Calculated properties

- AmBr3 [P63/m]: PBEsol mean atomic volume 28.4 Å³/atom
- Al3Ir2RuSc3 [P-62m], -3.6% uniaxial deformation along [0001]: MACE-MPA-0 (machine-learned potential) mean atomic volume 16.3 Å³/atom
- Al2Rh3Ru3 [Pmmm]: MACE-MPA-0 (machine-learned potential) mean atomic volume 14.1 Å³/atom
- TaV2Ge2 [P4/mbm], -1% uniaxial strain along [100]: LDA mean atomic volume 14.2 Å³/atom
- delafossite AlCuO2 [R-3m]: PBEsol mean atomic volume 10.0 Å³/atom [experiment: volume = 10.04 Å³/atom (diffraction)]
- In2Os [Fddd]: MACE-MPA-0 (machine-learned potential) mean atomic volume 18.5 Å³/atom
- PaRbF6 [Cmme], pressurized to 7.5 GPa: r²SCAN+D3(BJ) mean atomic volume 14.7 Å³/atom [experiment: PaRbF6 (Cmme) at ambient pressure: volume = 17.73 Å³/atom (diffraction)]
- BaGe2Te3 [P-3m1]: PET-MAD-S 1.6 (machine-learned potential) mean atomic volume 32.1 Å³/atom